Computed values

Crystal & Space group & Case & Theory & Remark & Result & experimental value \\
\hline
Hg$_{4}$Se$_{3}$Te$_{3}$Zn$_{2}$ & Pm, No. 6 & - & PBEsol & - & atomic volume 29 Å³ per atom & - \\
Bi2Sb2S3Te3 & Cm & +0.75% uniaxial strain along [010] & PBE+D3(BJ) & - & distance from bismuth to the furthest atom in its first coordination sphere 3.211 angstrom; ⟨ε$_{⊥}$⟩ -0.247 % & - \\
Pb3In2O5F2 & I4/mmm & - & HSE06 & - & theoretical band gap E$_{g}$ 3.1 eV & - \\
Al$_{4}$As$_{3}$P & P$\bar{4}$3m, No. 215 & - & PET-OMat-S+D3(BJ) (machine-learned potential) & - & atomic volume 22 Å³ per atom & - \\
TiCrSe3 & R3c & - & LDA & - & net spin moment 0.4 Bohr magnetons per atom & - \\
AsEuNSn & P3m1, No. 156 & - & SevenNet-0 (machine-learned potential) & - & formation enthalpy -0.1 eV atom⁻¹ & - \\
Pd$_{2}$Zn$_{3}$ & P4/mmm, No. 123 & on the lattice of Pd2Cu3 & LDA & - & average DOS within approximately ±0.2 eV of the Fermi level 0.273 states/eV per atom & - \\
CGe$_{4}$Si$_{3}$ & Pm, No. 6 & - & PET-OMAD-S (machine-learned potential) & - & atomic volume 18 Å³ per atom & - \\
Li$_{2}$Mg$_{2}$O$_{5}$Pb$_{2}$ & P$\bar{3}$m1, No. 164 & - & PBEsol & - & theoretical minimum vertical band gap 0.656 eV & - \\
AlCoNbRu & P4mm, No. 99 & -2.4% biaxial strain in the (001) plane, other dimensions held & PBE & - & theoretical band gap E$_{g}$ 0.0 eV & - \\
MnPd & R$\bar{3}$m, No. 166 & - & PBEsol & not the ground state & theoretical band gap E$_{g}$ 0.0 eV & MnPd (P4/mmm): band gap 0 eV (metallic, no gap) \\
α-germanium telluride & R3m, No. 160 & -0.8% biaxial strain in the (11-20) plane & PBEsol & - & atomic volume 26 Å³ per atom & unstrained GeTe (Fm-3m): volume 26.81 Å³/atom (diffraction) \\
Au3Ag3Sb2 & Pmm2 & - & PBEsol & - & average DOS within approximately ±0.2 eV of the Fermi level 0.344 states/eV per atom & - \\
Mg3NF3 & Pm-3m & - & PBEsol & - & theoretical band gap E$_{g}$ 3.7 eV & - \\
AlIn$_{2}$N$_{3}$ & Imm2, No. 44 & -3.6% uniaxial strain along [001], other dimensions held & HSE06@PBE & - & theoretical band gap E$_{g}$ 1.8 eV & - \\
tantalum & Im$\bar{3}$m, No. 229 & - & PBEsol & - & single-crystal elastic constant C44 84.65 GPa & C44 82.3 GPa (single crystal, resonant ultrasound spectroscopy) \\